DFT results

Compound & Symmetry & Case & Functional & Remark & Result & lab value \\
\hline
Rb2Mg3GeP4 & C222 & C substituting for P, 1 in 16 & DD-RSH-CAM & - & calculated widest gap near the Fermi level 1.826 eV; calculated gap between filled and empty levels 1.826 eV; net spin moment of the cell 1 μB; largest spin moment on one atom 0.353 μB & - \\
Li7TaO6 & R3 & point defect Pt_Li (site 1 of 3), on 1 of 28 sublattice sites & SOGGA11-X & - & calculated widest gap near the Fermi level 4.815 eV; calculated gap between filled and empty levels 4.815 eV; net spin moment of the cell 1 μB; largest spin moment on one atom 0.724 μB & - \\
LaY3O6 & R3 & - & revPBE0 & - & calculated widest gap near the Fermi level 6.581 eV; calculated gap between filled and empty levels 6.581 eV & - \\
PtS2 & Fd-3m & neutral S vacancy, 24-atom cell & GW (G₀W₀@r²SCAN) & - & calculated widest gap near the Fermi level 1.094 eV; calculated gap between filled and empty levels 1.094 eV & undoped PtS2 (P-3m1): band gap = 0.95 eV (layer-type structure) \\
RbKNaSb & F-43m & - & r²SCAN & - & calculated widest gap near the Fermi level 1.323 eV; calculated gap between filled and empty levels 1.323 eV & - \\
barium triselenide & Cmcm & point defect S_Se (4-fold site), doped with 16.7% sulfur & HISS & - & calculated widest gap near the Fermi level 1.686 eV; calculated gap between filled and empty levels 1.686 eV & undoped BaSe3 (P-421m): band gap = 1.6 eV (powder, optical absorption edge) \\
ordered Mg0.4Zn0.6Se0.4Te0.6 & Cm & point defect Al_Zn (site 1 of 3), on 1 of 9 sublattice sites & PBEsol & - & calculated widest gap near the Fermi level 0.879 eV; calculated gap between filled and empty levels 0.000 eV & - \\
NaAgCl6 & P-1 & - & HSE06+D3(BJ) & - & calculated widest gap near the Fermi level 2.380 eV; calculated gap between filled and empty levels 1.997 eV & - \\
Na2ZrGe2SO6 & P-1 & dopant pair: middle & DSH & - & calculated widest gap near the Fermi level 6.021 eV; calculated gap between filled and empty levels 6.021 eV & - \\
MgZn2S2Se & Imm2 & - & WC & - & calculated widest gap near the Fermi level 2.139 eV; calculated gap between filled and empty levels 2.139 eV & - \\
BaTiS4 & C2/c & point defect Zr_Ti, on 1 of 8 sublattice sites & r²SCAN0 & - & calculated widest gap near the Fermi level 3.282 eV; calculated gap between filled and empty levels 3.282 eV & - \\
In3AlAs4 & R3m & neutral As vacancy (site 6 of 8), 48-atom cell & HISS & - & calculated widest gap near the Fermi level 0.536 eV; calculated gap between filled and empty levels 0.000 eV; largest spin moment on one atom 0.106 μB & - \\
Na2ScTlCl6 & R3 & point defect Cl_i⁰, 40-site supercell & HSE06 & - & calculated widest gap near the Fermi level 2.992 eV; calculated gap between filled and empty levels 1.020 eV; net spin moment of the cell 1 μB; largest spin moment on one atom 0.285 μB & - \\
Sn6SiO8 & F-43m & - & r²SCAN & - & calculated widest gap near the Fermi level 1.754 eV; calculated gap between filled and empty levels 1.754 eV & - \\
breyite (calcium metasilicate) & P-1 & point defect S_O (site 1 of 9), on 1 of 36 sublattice sites & GW (G₀W₀@r²SCAN) & - & calculated widest gap near the Fermi level 6.763 eV; calculated gap between filled and empty levels 6.763 eV & - \\
Ac2MnO2Se2 & P-1 & point defect Se_i⁰, 28-site supercell & r²SCAN & - & calculated widest gap near the Fermi level 1.607 eV; calculated gap between filled and empty levels 1.607 eV & - \\
La2MoO5 & I4/m & - & HISS & doubtful & calculated widest gap near the Fermi level 1.806 eV & - \\
AgAlTe2 & I-42d & V substituting for Al, 1 in 8 & r²SCAN+rVV10 & - & calculated widest gap near the Fermi level 0.948 eV; calculated gap between filled and empty levels 0.948 eV & undoped AgAlTe2 (chalcopyrite, I-42d): band gap = 2.27 eV (direct) \\
La4Y2O9 & Cm & neutral La vacancy (site 1 of 4), 30-atom cell & DD-RSH-CAM & doubtful & calculated widest gap near the Fermi level 3.872 eV & - \\
Sc2GeSe4 & I4_1/amd & - & TPSSh & - & calculated widest gap near the Fermi level 1.234 eV; calculated gap between filled and empty levels 1.234 eV & - \\
brownmillerite dicalcium aluminate & - & - & DD-r²SCANH & - & calculated widest gap near the Fermi level 6.984 eV; calculated gap between filled and empty levels 6.984 eV & - \\
ordered Hf0.5Ti0.5GeO4 & P2 & point defect H_i⁰, 24-site supercell & HSE06 & - & calculated widest gap near the Fermi level 4.336 eV; calculated gap between filled and empty levels 0.000 eV & - \\
SrBi2O6 & P-31m & point defect Ru_Bi, doped with 12.5% ruthenium & GW (G₀W₀@r²SCAN) & - & calculated widest gap near the Fermi level 2.165 eV; calculated gap between filled and empty levels 2.165 eV & undoped SrBi2O6 (P-31m): optical gap = 2.0 eV (diffuse reflectance) \\
HfSn4S2Se8 & P3m1 & point defect Pb_Sn (site 2 of 4), on 1 of 12 sublattice sites & r²SCAN & - & calculated widest gap near the Fermi level 0.540 eV; calculated gap between filled and empty levels 0.540 eV & - \\
Cs2AcLaS4 & P2/m & point defect La_Ac⁰, 32-site supercell & RS-DDH & - & calculated widest gap near the Fermi level 3.964 eV; calculated gap between filled and empty levels 3.964 eV & - \\
FeSO4F & C2/c & - & DD-RSH-CAM & not the ground state & calculated widest gap near the Fermi level 6.333 eV; calculated gap between filled and empty levels 6.333 eV; largest spin moment on one atom 4.454 μB & ordered moment = 4.32 μB (for Fe, at 2 K, by neutron diffraction) \\
Y2S2Se & Immm & point defect Cl_S, on 1 of 14 sublattice sites & HSE06 & - & calculated widest gap near the Fermi level 2.662 eV; calculated gap between filled and empty levels 0.000 eV & - \\
BiTaO4 & P-1 & Cr substituting for Bi (site 1 of 2), 1 in 4 & PBEsol & - & calculated widest gap near the Fermi level 1.429 eV; calculated gap between filled and empty levels 1.429 eV & undoped BiTaO4 (P-1): band gap = 3.06 eV (powder, UV-vis diffuse reflectance) \\
Na3Ag3Mn3Te5S & P3 & dopants on mutually distant sites & HSE06 & not the ground state & calculated widest gap near the Fermi level 1.063 eV; calculated gap between filled and empty levels 1.063 eV; net spin moment of the cell 30 μB; largest spin moment on one atom 4.572 μB; interaction energy of the pair (negative for attraction) -0.042 eV & - \\
ZnIn6GeN8 & Pm & - & HSE06 & - & calculated widest gap near the Fermi level 0.844 eV; calculated gap between filled and empty levels 0.844 eV & - \\
LN-type zinc metatitanate & - & point defect Hf_Zn, on 1 of 8 sublattice sites & HSE06 & - & calculated widest gap near the Fermi level 3.453 eV; calculated gap between filled and empty levels 0.000 eV; net spin moment of the cell 2 μB; largest spin moment on one atom 0.441 μB & undoped ZnTiO3 (R-3): band gap = 3.06 eV \\
Rb5CoTeO2 & P4/mmm & - & HSE06 & doubtful & calculated widest gap near the Fermi level 1.903 eV & - \\